CaCdTe2 [P4/mmm] | r²SCAN+SOC | energy of formation: -1.1 eV per atom
La2Ga2O2Se3S [Pmc21] | SevenNet-0 (machine-learned potential) (remark: without LO-TO splitting) | top optical phonon: 554 cm⁻¹
AlInS3 [R3c] | PET-OMat-S (machine-learned potential) | bulk modulus: 79 GPa
Al3B2NAs4 [R3m], lattice fixed to that of Ga3B2NAs4 | DFT (r2SCAN) | mean distance to the nearest neighbour: 2.089 Å | mean distance from the Al site to its first shell of neighbours: 2.217 Å
RuCaBa2S6 [I4/m] | hybrid DFT (HSE06) | volume: 24 Å³ per atom
2H-CuYO2 | AM05 | volume: 15 Å³ per atom
AgPbCl3 [Pm] | hybrid DFT (HSE06) | calculated band gap: 4.0 eV
CoZnSn2O6 [R3] | DFT (r2SCAN) | largest spin moment on one atom: 2.634 μB
Si-III | modified Tersoff (force field) | volume: 18 Å³ per atom [measured: volume = 18.26 Å³/atom (diffraction)]
SnMo2S2Se4 [P3m1] | DFT (r2SCAN) (remark: doubtful: it includes the strain energy of another functional's geometry) | energy of formation: -0.5 eV per atom
monoclinic BiBa2SbO6 | M06-SX | calculated smallest direct gap: 4.424 eV
InLaO3 [P63/mmc] | r²SCAN+rVV10 | volume: 16 Å³ per atom [measured: InLaO3 (Pnma): volume = 13.97 Å³/atom (295 K, diffraction)]
AlSrBaGe [Amm2] | hybrid DFT (HSE06) | density of states within about 0.2 eV of the Fermi level: 0.375 states/eV per atom | mean Fermi velocity: 3.779 10⁵ m/s | shear modulus (Hill average): 21.50 GPa | Young's modulus (Hill average): 52.07 GPa | Poisson's ratio (Hill average): 0.211 | longitudinal speed of sound in a polycrystal: 3.824 km/s
RbHS [I4mm] | hybrid DFT (HSE06) | volume: 30 Å³ per atom
Ag2PdHf3 [P4/mmm] | DFT-LDA (remark: doubtful: it includes the strain energy of another functional's geometry) | energy of formation: -0.2 eV per atom
Ru6TiP4 [P-6m2] | DFT (PBEsol) | bulk modulus: 272 GPa
post-aragonite SrCO3 [Pmmn] | MS-PBEl (remark: doubtful) | mean electron mass: 2.33 electron masses
kesterite SnZnAg2S4, under 2 GPa pressure | LC-ωPBE | volume: 22 Å³ per atom
Al2GaZr [I4/mmm], under 20 GPa pressure | DFT (PBEsol) | density of states within about 0.2 eV of the Fermi level: 0.293 states/eV per atom | mean Fermi velocity: 6.695 10⁵ m/s
IrRuSc2 [P4/mmm] | DFT (r2SCAN) | density of states within about 0.4 eV of the Fermi level: 0.474 states/eV per atom | shear modulus (Hill average): 78.05 GPa | Young's modulus (Hill average): 202.6 GPa | highest zone-centre vibration of the computed cell: 292.9 cm⁻¹ | energy of mixing from ScIr and ScRu in the Pm-3m structure: -43.12 meV/atom | Poisson's ratio (Hill average): 0.298
In2Ga2S3Te [P3m1] | HSE06+D3(BJ) | calculated band gap: 1.1 eV
Ge4SnSSe4 [R3m], +2.25% strain applied along the [1-100] axis | DFT (PBEsol) | energy relative to the unstrained cell: 1.199 meV/atom | uniaxial stress, positive in tension: 0.099 GPa
Ga2AsSb [P3m1], under 6 GPa pressure | DFT (PBEsol) | volume: 23 Å³ per atom
TiVCN [R3m], under 7.5 GPa pressure | vdW-DF2 (remark: without LO-TO splitting) | top optical phonon: 682 cm⁻¹